crystal  symmetry  case  method  volume per atom [Å³/atom]  lab value
C2H4N2O2  P21/c  at 3 GPa  PET-OMAD-S+D3(BJ) (machine-learned potential)  7.5  C2H4N2O2 (P21/c) at ambient pressure: volume = 8.97 Å³/atom (100 K, diffraction)